HfCo6Ge3Si3 (P-6m2) | DFT-PBEsol | calculated energy gap 0.00 eV
Sn3SiGe2 (Imm2) | DFT-PBE | calculated energy gap 0.00 eV
ZrO2 (P4_2/nmc), -2% biaxial strain parallel to (110) | GW (G0W0 from PBE) | calculated energy gap 5.37 eV; vs lab value: unstrained ZrO2 (tetragonal, P42/nmc): band gap 5.8 eV
Cu2ScAlO4 (P-3m1) | DFT-PBE | calculated energy gap 1.91 eV
SiP, 2D sheet | PBE0@PBE | calculated energy gap 3.16 eV
Bi4AsO4I (C2/m), uniaxial [001] strain of +0.75% | r2SCAN+D3(BJ) | calculated energy gap 0.53 eV
alpha-Bi2Se3 | GW (G0W0 from PBE) | calculated energy gap 0.40 eV; vs lab value: band gap 0.27 eV (tetradymite, 298 K)
Zn3HgTe4 (P-43m), at 2 GPa | HSE06@PBE | calculated energy gap 1.71 eV
MgCdTe2 (P3m1), at 2 GPa | HSE06@PBE | calculated energy gap 2.28 eV
TiO2 (P4_2/mnm), lattice fixed to that of GeO2 | hybrid DFT (HSE06) | calculated energy gap 3.48 eV; vs lab value: unstrained TiO2 (rutile, P42/mnm): band gap 3.0 eV (bulk)
cuprite-type Ag2O, at 2 GPa | DFT (LDA) | calculated energy gap 0.16 eV; vs lab value: Ag2O (Pn-3m) at ambient pressure: band gap 1.4 eV
CdZnSe2 (P3m1) | PBE0@PBE | calculated energy gap 2.33 eV; vs lab value: CdZnSe2 (alloy, F-43m): band gap 2.1 eV (experimental value quoted from Adachi's 2009 compilation)
W2MoN3 (P-6m2), (0001) in-plane biaxial strain of +2%, no out-of-plane cell relaxation | DFT-PBE | calculated energy gap 0.00 eV
rock-salt PbTe (Fm-3m) | GW (G0W0 from PBE) | calculated energy gap 0.95 eV; vs lab value: band gap 0.31 eV (rock salt, 300 K)
zinc-blende HfC | HSE06@PBE (remark: doubtful: the step to a band edge, which was taken from another method's bands, may not hold here) | calculated energy gap 0.96 eV
MoWN2 (P3m1) | PW91 | calculated energy gap 0.00 eV
AlGaAsP (Pmm2), +1.2% biaxial strain parallel to (010) | DFT (r2SCAN) | calculated energy gap 1.71 eV
HfZr3Si4Se4 (I4mm), lattice fixed to that of HfZr3Si4S4 | DFT-PBE | calculated energy gap 0.00 eV
Nb2MoRu9 (P4/mmm), (110) in-plane biaxial strain of -4.5%, no out-of-plane cell relaxation | DFT (r2SCAN) | calculated energy gap 0.00 eV
GaAl2N3 (P-3m1), -1.2% biaxial strain parallel to (0001) | HSE06@PBE | calculated energy gap 3.37 eV; vs lab value: GaAl2N3 (alloy, P63mc): band gap 4.87 eV (film, optical transmittance and reflectance)
CuSbS2 (Pnma), uniaxial [001] strain of +1% | hybrid DFT (HSE06) | calculated energy gap 1.57 eV; vs lab value: unstrained CuSbS2 (Pnma): band gap 1.5 eV
Heusler Ni2MnSn (Fm-3m), -1.6% biaxial strain parallel to (111) | BLYP | calculated energy gap 0.00 eV
WMo3Se2Te6 (P-6m2), +3.38% shear strain between [11-20] and [1-100] | WC | calculated energy gap 0.37 eV
CrB (Cmcm), uniaxial [010] strain of +2% | r2SCAN+rVV10 | calculated energy gap 0.00 eV; vs lab value: unstrained CrB (orthorhombic, Bf type, Cmcm): band gap 0 eV (metallic, no gap)
AgMoP2Se6 (C2) | DFT-PBEsol | calculated energy gap 0.21 eV
Mo2SSeTe2 (P3m1), -2% biaxial strain parallel to (0001) | PBE0 | calculated energy gap 1.13 eV
Fe3CoNi (Fmm2), -3.6% biaxial strain parallel to (100) | DFT-PBEsol | calculated energy gap 0.00 eV
In3GaP4 (P-43m), uniaxial [110] strain of -2.4% | DFT-PBEsol | calculated energy gap 0.69 eV; vs lab value: In0.75Ga0.25P (P63mc): band gap 1.6 eV (nanostructure, 10 K, photoluminescence assigned to band-to-band emission)
LuScO3 (R3m), +3% strain along [0001], no Poisson relaxation | rev-vdW-DF2 | calculated energy gap 2.83 eV
Sn3SiO8 (C2/m) | DFT-PBE | calculated energy gap 1.38 eV
AlN, uniaxial [11-20] strain of -1.5% | HSE06@PBE | calculated energy gap 5.65 eV; vs lab value: unstrained AlN (wurtzite, P63mc): band gap 6.28 eV (300 K)
Li6CdIn5 (P3m1) | DFT-PBE | calculated energy gap 0.00 eV